First-principles data

* ordered In₀.₇₅Ga₀.₂₅P (R3m, #160), -1% uniaxial strain along [0001]: GFN1-xTB (tight binding) volume 25.2 Å³ per atom
* CuCl (Fm-3m, #225): PBE+D3(BJ)+U volume 16.0 Å³ per atom; vs experimental value: CuCl (P63mc): volume 21.25 Å³/atom (diffraction)
* KLaHf₂O₆ (Amm2, #38): AM05 volume 13.8 Å³ per atom
* Sb₂Se₃ (Pnma, #62): PET-MAD-S 1.6+D3(BJ) (machine-learned potential) volume 27.9 Å³ per atom; vs experimental value: volume 27.09 Å³/atom (diffraction)
* spinel Sn3N4 (Fd-3m): PBE+D3(BJ) volume 13.8 Å³ per atom
* Cd₃SeTe₂ (Cm, #8), -0.5% uniaxial strain along [001]: bond-order (force field) volume 31.7 Å³ per atom
* Na2ZnSe2 (Ibam): DFT (LDA) volume 22.2 Å³ per atom
* SiGe7 (P-43m): GFN1-xTB (tight binding) volume 24.0 Å³ per atom
* ZrTaSi4 (F222): PET-MAD-S 1.6 (machine-learned potential) volume 15.3 Å³ per atom
* LuTaO4 (I-4m2): WC volume 14.2 Å³ per atom; vs experimental value: LuTaO4 (P2/c): volume 11.92 Å³/atom (diffraction)
* BaZrGa6 (P4/mmm): DFT-PBE volume 21.6 Å³ per atom
* CrMnP₂ (P-3m1, #164): DFT-PBE volume 12.5 Å³ per atom